First-principles data

Within HSE06, Tl₄WO₅ (Pc) is found to have a computed bandgap energy of 2.77 eV.

Within r²SCAN, AcNbO₄ (I4₁/a) is found to have a cell volume per atom of 15.3 Å^3/atom.

Pb₂VMoO₆ (P2₁/c) was studied in r2SCAN+U, where its E_form equals -1.87 eV per atom.

MgCoSi (Pnma) was studied in r²SCAN, where its density equals 4.50 g/cm^3, its formation energy with respect to competing phases equals 11 meV atom⁻¹, its E_coh per atom equals 4.01 eV per atom and its D(EF) equals 0.53 per eV per atom.

Within r2SCAN+U, Cs2FeVBr6 (Fm-3m) is found to have a net spin moment of 0.70 Bohr magnetons per atom.

Within r2SCAN+D3, Ta3SBr7 (Cm) is found to have a cell volume per atom of 25.1 Å^3/atom.

BaSrPI (R3m) was studied in DD-RSH-CAM with spin-orbit coupling, where its computed DD-RSH-CAM direct–fundamental gap difference Eg,dir − Eg equals 0.03 eV.

Within r²SCAN, YbMg₂As₂ (P3̄m1) is found to have a computed bandgap energy of 0.00 eV.

Within HSEsol, LiSr₂AlO₄ (I4̄) is found to have a computed Eg (direct) of 5.84 eV and a density of 4.34 g/cm^3.

Nb2VGa (P42/mmc) was studied in PBE, where its E_form equals -0.13 eV per atom.

Within r²SCAN, MgRhIn2 (Cmcm) is found to have a net spin moment of 0.00 Bohr magnetons per atom.

Within diffusion Monte Carlo on cohesion (with LDA's fixed nodes), BeB₇ (Ima2) is found to have an atomisation energy per atom calculated with diffusion QMC of 5.73 eV per atom.

LuCCl (C2/m) was studied in r2SCAN+rVV10, where its density equals 6.71 g/cm^3, its formation energy with respect to competing phases equals 91 meV atom⁻¹, its E_coh per atom equals 6.01 eV per atom and its D(EF) equals 0.21 per eV per atom.

Within PBE, YV2B6 (P6/mmm) is found to have a computed bandgap energy of 0.00 eV.

CsBeF3 (Pnma) was studied in r²SCAN, where its cell volume per atom equals 18.3 Å^3/atom. Measurements on CsBeF3 (Pnma) find a volume of 18.54 Å³/atom (diffraction).

MnAs₂O₇ (P2₁) was studied in r2SCAN+U (remark: the magnetic order is undecided), where its largest local moment equals 2.60 Bohr magnetons, its Js equals 0.00 T and its magnetic energy difference ΔE = E_other − EFM (lowest-energy other order) equals -3 meV per magnetic atom.

BaPtP (P6̄m2) was studied in r²SCAN, where its bulk modulus K equals 85 GPa.

Within r2SCAN+U, Mn2VO5 (C2/c) is found to have a formation energy with respect to competing phases of 35 meV atom⁻¹.

SrGaGeH (P3m1) was studied in r²SCAN, where its density equals 5.00 g/cm^3, its formation energy with respect to competing phases equals -51 meV atom⁻¹ and its E_coh per atom equals 3.30 eV per atom.

Within r²SCAN, Mg₃TeO₆ (R3̄) is found to have a net spin moment of 0.00 Bohr magnetons per atom.

Ni(NH3)2I2 (C2) was studied in r2SCAN+rVV10, where its largest local moment equals 1.49 Bohr magnetons, its Js equals 0.00 T and its magnetic energy difference ΔE = E_other − EFM (lowest-energy other order) equals -2 meV per magnetic atom.

Within r²SCAN, LiTl₂IrF₆ (P3̄m1) is found to have a net spin moment of 0.00 Bohr magnetons per atom.

Rb₉Ni₈O₁₇ (P1) was studied in r2SCAN+U, where its cell volume per atom equals 19.5 Å^3/atom.

Co₂VO₅ (Cc) was studied in r²SCAN, where its net spin moment equals 0.00 Bohr magnetons per atom.

NaNiTiCl₇ (P1̄) was studied in PBE, where its density equals 1.97 g/cm^3, its formation energy with respect to competing phases equals 81 meV atom⁻¹ and its E_coh per atom equals 3.43 eV per atom.

Within r2SCAN+U, Al₂CrMoO₆ (R3) is found to have a cell volume per atom of 9.6 Å^3/atom.

Within PBEsol, GdPtCu₂Zn₂ (Imm2) is found to have an energy to promote an f electron to empty band states (Hubbard-I limit) of 7.3 eV.

Cs₂NaBi (Fm3̄m) was studied in r2SCAN+rVV10, where its net spin moment equals 0.00 Bohr magnetons per atom.

Within PBE, Pt₂SBr₂ (P6₂22) is found to have a net spin moment of 0.00 Bohr magnetons per atom.

PbBiSe2I (R3m) was studied in rev-vdW-DF2, where its computed ΔE (lowest direct gap − fundamental gap, free-standing 1L) equals 0.18 eV, its depth of the highest occupied state below the vacuum level in an isolated layer equals 6.22 eV, its work function difference ΔΦ between the two faces of a free-standing layer equals 0.06 eV, its computed band gap increase from bulk to freestanding monolayer equals 0.31 eV and its areal magnetization of an isolated monolayer equals 0 μB per nm².

Within r2SCAN+U, Mn₃CrO₈ (C2/m) is found to have a density of 5.14 g/cm^3 and a formation energy with respect to competing phases of 10 meV atom⁻¹.

BaAu₂GeSe₄ (I222) was studied in r2SCAN+rVV10, where its E_form equals -0.77 eV per atom.